Q: What does DFT-r2SCAN give for Cu4Al3 [C2/m] (+1% biaxial strain in the (001) plane)?
A: The lattice constant a is 8.574 Å, the lattice constant b is 2.766 Å, the lattice constant c is 7.601 Å, the density is 6.180 g/cm³, the mean distance to the nearest neighbour is 2.549 Å and the shortest distance from Cu to its first shell of neighbours is 2.523 Å.
In the lab, unstrained Cu4Al3 (ζ) shows a density of 5.6 g/cm³.

Q: What does DFT-PBEsol give for LuSbAs [C2] (under uniaxial strain of -3% in the [010] direction)?
A: The lattice constant a is 5.792 Å, the lattice constant b is 5.467 Å, the lattice constant c is 17.18 Å, the density is 9.073 g/cm³, the mean distance to the nearest neighbour is 2.739 Å and the shortest distance from As to its first shell of neighbours is 2.636 Å.

Q: What does DFT-PBEsol give for Zn₂SnGeO₆ [R3]?
A: The lattice constant a is 5.161 Å, the lattice constant c is 13.58 Å, the density is 6.648 g/cm³ and the mean distance to the nearest neighbour is 1.944 Å.

Q: What does DFT-PBEsol give for CoFe [Cmmm]?
A: The lattice constant a is 2.777 Å, the lattice constant b is 3.980 Å, the lattice constant c is 3.938 Å, the density is 8.755 g/cm³, the mean distance to the nearest neighbour is 2.410 Å and the shortest distance from Fe to its first shell of neighbours is 2.410 Å.
In the lab, CoFe (wairauite, Pm-3m) shows a density of 8.23 g/cm³ (calculated from X-ray cell).

Q: What does PBE+D3(BJ) give for Al₄TeSeS₂ [P3m1] (under uniaxial strain of +3% in the [112̄0] direction)?
A: The lattice constant a is 3.734 Å, the lattice constant c is 16.03 Å, the density is 3.190 g/cm³, the mean distance to the nearest neighbour is 2.437 Å, the shortest distance from S to its first shell of neighbours is 2.360 Å and the longest distance from S to its first shell of neighbours is 2.389 Å.

Q: What does DFT-PBE give for B82 Ni₂In (P = 6 GPa)?
A: The lattice constant a is 4.265 Å, the lattice constant c is 5.178 Å, the density is 9.455 g/cm³, the mean distance to the nearest neighbour is 2.505 Å, the shortest distance from Ni to its first shell of neighbours is 2.462 Å and the longest distance from Ni to its first shell of neighbours is 2.782 Å.
When Ni2In (NiAs type, P63/mmc) at ambient pressure is measured, a = 4.18, c = 5.15 Å (composition may deviate from nominal).

Q: What does DFT-PBE give for SnSi7 [R3m] (-2% biaxial strain in the (0001) plane)?
A: The lattice constant a is 3.885 Å, the lattice constant c is 39.41 Å, the density is 3.049 g/cm³, the mean distance to the nearest neighbour is 2.381 Å, the shortest distance from Si to its first shell of neighbours is 2.346 Å and the longest distance from Si to its first shell of neighbours is 2.609 Å.

Q: What does DFT-PBEsol give for ordered Ge₀.₇₅Sn₀.₂₅ [P3̄m1] (-0.8% equibiaxial strain in (0001))?
A: The lattice constant a is 4.128 Å, the lattice constant c is 13.71 Å, the density is 5.524 g/cm³, the mean distance to the nearest neighbour is 2.494 Å, the shortest distance from Sn to its first shell of neighbours is 2.581 Å and the longest distance from Sn to its first shell of neighbours is 2.804 Å.

Task: estimate the DFT (LDA) result for ordered Ga₀.₂₅Al₀.₇₅N [P3m1] (under uniaxial strain of +1.6% in the [0001] direction).
Answer: lattice constant a 3.100 Å, lattice constant c 10.17 Å, density 4.054 g/cm³, mean distance to the nearest neighbour 1.895 Å, shortest distance from Al to its first shell of neighbours 1.888 Å and longest distance from Al to its first shell of neighbours 1.903 Å

Q: What does DFT-PBE give for sodium indate [R3̄m] (P = 20 GPa)?
A: The lattice constant a is 3.154 Å, the lattice constant c is 15.36 Å, the density is 6.392 g/cm³, the mean distance to the nearest neighbour is 2.196 Å, the shortest distance from Na to its first shell of neighbours is 2.291 Å and the longest distance from Na to its first shell of neighbours is 2.291 Å.
When NaInO2 (CsCl2I type, R-3m) at ambient pressure is measured, a = 3.235, c = 16.35 Å.

Task: estimate the DFT-r2SCAN result for Ba3MgNb2O9 [P-3m1] (at 10 GPa).
Answer: lattice constant a 5.666 Å, lattice constant c 6.956 Å, density 6.579 g/cm³, mean distance to the nearest neighbour 2.133 Å, shortest distance from O to its first shell of neighbours 1.909 Å and longest distance from O to its first shell of neighbours 2.058 Å
Experiment gives Ba3MgNb2O9 (hexagonal perovskite, P-3m1) at ambient pressure a = 5.77, c = 7.08 Å (ceramic, X-ray diffraction). Experiment gives Ba3MgNb2O9 (perovskite, P-3m1) at ambient pressure a density of 6.211 g/cm³ (theoretical density from lattice constants).

Task: estimate the PBE+D3(BJ) result for SbVSe₄ [P6̄m2] (+3% equibiaxial strain in (112̄0)).
Answer: lattice constant a 3.536 Å, lattice constant c 13.21 Å, density 5.797 g/cm³, mean distance to the nearest neighbour 2.657 Å, shortest distance from V to its first shell of neighbours 2.537 Å and longest distance from V to its first shell of neighbours 2.571 Å

Task: estimate the DFT (LDA) result for CaMnSO₂ [P4/mmm].
Answer: lattice constant a 3.704 Å, lattice constant c 4.634 Å, density 4.156 g/cm³, mean distance to the nearest neighbour 2.098 Å, shortest distance from Mn to its first shell of neighbours 1.852 Å and longest distance from Mn to its first shell of neighbours 1.852 Å

Task: estimate the DFT-r2SCAN result for Ga3PAs2 [Cc].
Answer: lattice constant a 6.848 Å, lattice constant b 11.86 Å, lattice constant c 6.846 Å, density 4.939 g/cm³, mean distance to the nearest neighbour 2.393 Å and β of the conventional cell 109.4 °

Task: estimate the DFT-PBE result for MnP-type platinum silicide (-1% equibiaxial strain in (001)).
Answer: lattice constant a 5.600 Å, lattice constant b 3.599 Å, lattice constant c 6.036 Å, density 12.19 g/cm³, mean distance to the nearest neighbour 2.434 Å and shortest distance from Si to its first shell of neighbours 2.434 Å
In experiments on PtSi (Pnma), a = 5.61, b = 3.6, c = 5.95 Å (powder, X-ray diffraction, on the paper's own axes). In experiments on unstrained PtSi (MnP type, Pnma), the density is 12.394 g/cm³ (X-ray density).

Q: What does DFT-PBEsol give for Co₂NiAg [R3m]?
A: The lattice constant a is 2.582 Å, the lattice constant c is 25.08 Å, the density is 9.788 g/cm³ and the mean distance to the nearest neighbour is 2.452 Å.

Q: What does DFT-PBEsol give for ordered Ta₀.₅Nb₀.₅N [P321] (under uniaxial strain of +0.75% in the [11̄00] direction)?
A: The lattice constant a is 5.212 Å, the lattice constant c is 5.782 Å, the density is 11.11 g/cm³, the mean distance to the nearest neighbour is 2.076 Å, the shortest distance from Nb to its first shell of neighbours is 2.040 Å and the longest distance from Nb to its first shell of neighbours is 2.164 Å.

Task: estimate the DFT-PBE result for ordered Cd₀.₂₅Zn₀.₇₅S [P3m1] (under uniaxial strain of +2.4% in the [0001] direction).
Answer: lattice constant a 3.896 Å, lattice constant c 13.28 Å, density 4.157 g/cm³, mean distance to the nearest neighbour 2.400 Å, shortest distance from Cd to its first shell of neighbours 2.514 Å and longest distance from Cd to its first shell of neighbours 2.582 Å

Q: What does DFT-PBEsol give for ordered Mg₀.₂₅Zn₀.₇₅O [Amm2]?
A: The lattice constant a is 3.264 Å, the lattice constant b is 7.797 Å, the lattice constant c is 7.791 Å, the density is 4.765 g/cm³ and the mean distance to the nearest neighbour is 1.944 Å.

Task: estimate the DFT-r2SCAN result for Cd3SeTe2 [Imm2] (-0.75% biaxial strain in the (010) plane).
Answer: lattice constant a 4.510 Å, lattice constant b 13.72 Å, lattice constant c 6.352 Å, density 5.671 g/cm³, mean distance to the nearest neighbour 2.716 Å and shortest distance from Se to its first shell of neighbours 2.659 Å

Task: estimate the DFT-r2SCAN result for ReSnS₂Te₂ [Imm2] (-0.5% equibiaxial strain in (100)).
Answer: lattice constant a 6.931 Å, lattice constant b 8.446 Å, lattice constant c 11.38 Å, density 6.225 g/cm³, mean distance to the nearest neighbour 2.534 Å and shortest distance from Te to its first shell of neighbours 2.744 Å

Task: estimate the DFT-PBE result for VTiNbO6 [Cm].
Answer: lattice constant a 14.52 Å, lattice constant b 3.021 Å, lattice constant c 4.813 Å, density 4.529 g/cm³, mean distance to the nearest neighbour 1.950 Å and β of the conventional cell 91.70 °

Task: estimate the DFT-PBEsol result for α-Ga2O3 [R-3c] (-1% biaxial strain in the (0001) plane).
Answer: lattice constant a 4.956 Å, lattice constant c 13.56 Å, density 6.474 g/cm³, mean distance to the nearest neighbour 1.922 Å, shortest distance from O to its first shell of neighbours 1.922 Å and longest distance from O to its first shell of neighbours 2.072 Å
As measured, unstrained Ga2O3 (α (corundum type), R-3c) has a = 4.979, c = 13.429 Å (297 K, X-ray diffraction). As measured, unstrained Ga2O3 (α, R-3c) has a density of 6480 kg/m³.

Task: estimate the DFT-r2SCAN result for InGa₂AlSb₄ [R3m] (-1.5% equibiaxial strain in (0001)).
Answer: lattice constant a 4.353 Å, lattice constant c 43.72 Å, density 5.334 g/cm³, mean distance to the nearest neighbour 2.672 Å, shortest distance from Al to its first shell of neighbours 2.661 Å and longest distance from Al to its first shell of neighbours 2.666 Å